DFT results

HfPtSeSTe2, sheet by DFT (PBE) (remark: doubtful) → DOS within ~0.4 eV of EF 0.249 states/eV per atom
In2AlPSb2 (Cm), (010) surface, 8.8 Å film by DFT (PBEsol) → calculated smallest valence-to-conduction band gap at the same k-point 1.111 eV
NiTi2, (111) film, about 10 Å thick, with W for the outermost Ti by WC → WF 4.79 eV
YLaTe6 (#38), 2D sheet, 2 layers thick by PBE+D3(BJ) → average nearest-neighbor distance 3.125 angstrom, thickness d from the bottommost to the topmost atom 22.10 angstrom, mean spacing of neighbouring layers 12.84 angstrom
SbGaSe2Te (#160) by PBEsol+D3(BJ) → DOS within ~0.2 eV of EF 0.164 states/eV per atom
stannic oxide (0001) surface (#154), t_film = 10.4 Å by DFT (PBEsol) → E_vac − E_VBM 7.38 eV [measured: SnO2 (P42/mnm): ionisation energy = 7.9 eV]
Sn3Si2GeC6 (Cm) by PET-OMAD-S (machine-learned potential) → bulk elastic modulus 158 GPa
tetragonal zirconium oxide (100) surface, t_film = 9.0 Å by HSE06@PBE → E_vac − E_CBM 1.44 eV [measured: ZrO2 (phase not stated): electron affinity = 2.4 eV]
rh-indium sesquioxide by DFT (PBEsol) → lattice parameter a 5.518 angstrom, lattice constant c 14.54 angstrom, theoretical density 7.213 g/cm³, average nearest-neighbor distance 2.132 angstrom, average distance from In to its 6 nearest neighbors 2.196 angstrom [measured: a = 5.487, c = 14.51 Å (diffraction), density = 7.3115 g/cm³ (α, corundum)]
AlAg (11-20) surface (#166), t_film = 10.4 Å by DFT (PBE) → average nearest-neighbor distance 2.757 angstrom, film thickness (nucleus to nucleus) 8.793 angstrom, shortest nearest-neighbor distance 2.690 angstrom
NbTiC2 (11-20) surface (#166), t_film = 4.6 Å by rSCAN (remark: doubtful: it includes the strain energy of another functional's geometry) → surface formation energy 3.72 J m⁻²
Sb3GaSe4Te2, Te(Sb)^0 defect (next to 6 Se) in a sheet, supercell of 20 atoms by DFT (r2SCAN) (remark: doubtful) → WF 4.76 eV